Simulation summary

DFT-LDA run on Sc4SbTe3 [#139], (100) surface plane, 5.8 Å thick (remark: doubtful: it includes the strain energy of another functional's geometry) finished: surface energy = 0.53 J/m²
PET-OMat-S (machine-learned potential) run on CoNiW2P4 [#164] finished: bulk modulus = 190 GPa
r2SCAN meta-GGA run on TiMoSiGe [Pmm2], Al substituting for Ge, 1 in 8 finished: lattice constant a = 2.978 Å, lattice constant b = 7.924 Å, lattice constant c = 5.204 Å, mean distance from the doped site to its 12 nearest neighbours = 2.809 Å, change in volume per atom = -0.252 %
DFT (PBEsol) run on NiV2O6 [#38], Sn dopant on a vanadium site (Sn_{V}) (7-fold site), on 1 of 8 sublattice sites finished: lattice constant a = 5.173 Å, lattice constant b = 5.282 Å, lattice constant c = 9.180 Å, mean distance from the doped site to its nearest neighbour = 1.858 Å, change in volume per atom = -0.390 %
r2SCAN meta-GGA run on Co2Pt3Ni [P4/mmm] (remark: doubtful: it includes the strain energy of another functional's geometry) finished: formation energy = -0.14 eV per atom
DFT (PBEsol) run on Ca4PbTe5 [#139], (100) surface plane, 6.7 Å thick finished: work function = 4.07 eV
r2SCAN meta-GGA run on YFePdSi2 [#119], (100) surface plane, 9.9 Å thick (remark: doubtful: it includes the strain energy of another functional's geometry) finished: surface energy = 1.72 J/m²
DFT-LDA run on SbNS [#14] finished: hole mass (harmonic mean over directions) = 0.373 m_e
PET-OMat-S (machine-learned potential) run on Ti4FeRh [#123], (101) surface plane, 8.6 Å thick finished: surface energy = 2.06 J/m²
GFN1-xTB (tight binding) run on In5As4Sb [#82] finished: elastic constant C44 = 16.45 GPa, Poisson's ratio (Hill average) = 0.389, Vickers hardness (empirical estimate) = 1.787 GPa, longitudinal speed of sound in a polycrystal = 3.390 km/s, transverse speed of sound in a polycrystal = 1.448 km/s, elastic Debye temperature = 158.1 K
r2SCAN meta-GGA run on SrCaSiO4 [#11], neutral Si vacancy (VSi), 28-atom simulation cell finished: mean outward shift of the defect site's first shell of neighbours = -0.237 Å, largest shift of a host atom = 1.331 Å
r2SCAN meta-GGA run on NbSeO5 [P1], Bi substituting for Nb (6-fold site), 1 in 4 finished: lattice constant a = 5.229 Å, lattice constant b = 5.676 Å, lattice constant c = 7.393 Å, mean distance from the doped site to its 6 nearest neighbours = 2.129 Å, change in volume per atom = 0.179 %
MACE-MPA-0 (machine-learned potential) run on InAl4As3Sb2 [Cm], neutral As-on-Al antisite (next to 2 As and 2 Sb), 30-atom cell, from the pure elements finished: formation energy = 1.42 eV
GW (G0W0@r2SCAN) run on MgHgSe2 [P21/m] finished: calculated widest gap near the Fermi level = 1.292 eV, calculated gap between filled and empty levels = 1.292 eV
DFT-LDA run on MgGe2I6 [#12], ultrathin sheet, thickness of 2 layers finished: ionization potential = 6.00 eV
r2SCAN+D3(BJ) run on TaNbPt3S2Se8 [#8] finished: density of states within about 0.4 eV of the Fermi level = 0.310 states/eV per atom, energy of mixing from Ta2Pt3S2Se8 and Nb2Pt3S2Se8 in the C2/m structure = -0.347 meV/atom
DD-RSH-CAM run on Bi2O3 [P31c] finished: calculated band gap = 2.75 eV [experiment: Bi2O3 (α): band gap = 2.85 eV (indirect)]
OFR2 run on Nb6FeRh [#200], neutral Fe vacancy (VFe), 32-atom simulation cell finished: density of states within about 0.4 eV of the Fermi level = 0.948 states/eV per atom
HSE06 hybrid DFT run on CaIrGa3 [#107], neutral Ga vacancy (VGa) (8-fold site), 25-atom simulation cell finished: density of states within about 0.4 eV of the Fermi level = 0.387 states/eV per atom
SG4 run on TaNbAgF12 [#1] (remark: doubtful: it includes the strain energy of another functional's geometry) finished: energy of mixing from Ta2AgF12 and Nb2AgF12 in the P-1 structure = -0.014 meV/atom
DFT (PBEsol) run on L12 CrPt3, Ni dopant on a Pt site (NiPt), on 1 of 24 sublattice sites finished: substitution energy = 0.23 eV
HSE06 hybrid DFT run on YNbO4 [P2/c], Zr substituting for Nb, 1 in 4 finished: calculated widest gap near the Fermi level = 4.212 eV, calculated gap between filled and empty levels = 0.470 eV, net spin moment of the cell = 1 μB, largest spin moment on one atom = 0.296 μB [experiment: undoped YNbO4 (C2/c): optical gap = 4.4 eV (luminescence excitation spectrum)]
HSE06+D3(BJ) run on 1T-NbS2 [#164] finished: bulk modulus = 60 GPa [experiment: NbS2 (phase not stated): bulk modulus = 57 GPa]
r2SCAN meta-GGA run on La4Y6Pd3Pt [#1] finished: density of states within about 0.4 eV of the Fermi level = 1.131 states/eV per atom, energy of mixing from La2Y3Pt2 and La2Y3Pd2 in the C2/m structure = -0.416 meV/atom
DFT-LDA run on Ga2Te5 [#2] finished: calculated band gap = 0.42 eV [experiment: Ga2Te5 (I4/m): smallest direct gap = 1.36 eV (film, optical absorption corrected for scattering)]
HSE06 hybrid DFT run on Hf4Ru3Ir [#139], (100) surface plane, 4.6 Å thick (remark: doubtful: it includes the strain energy of another functional's geometry) finished: surface energy = 2.19 J/m²
DFT (PBEsol) run on Pb3SnS3Se [#160], (11-20) surface plane, 6.3 Å thick (remark: doubtful: the cell's symmetry or starting geometry may have kept it from a lower structure) finished: surface energy = 0.50 J/m²
r2SCANh run on Hg7STe6 [#119] finished: calculated gap between filled and empty levels = 0.096 eV
PET-OMAD-S (machine-learned potential) run on Mg15Si [#187], neutral Mg vacancy (VMg) (site 5 of 5), supercell size: 48 atoms, chemical potential limit: Si-rich finished: formation energy = 0.74 eV
r2SCAN meta-GGA run on La2PtAs [#63] finished: calculated band gap = 0.00 eV
DFT-LDA run on SrAl2Se4 [Cccm], Sn substituting for Al, 1 in 16 finished: net spin moment of the cell = 1 μB, largest spin moment on one atom = 0.144 μB
sX-LDA run on α-CaF2, O dopant on a F site (OF), O doping level: 3.12% finished: net spin moment of the cell = 1 μB, largest spin moment on one atom = 0.887 μB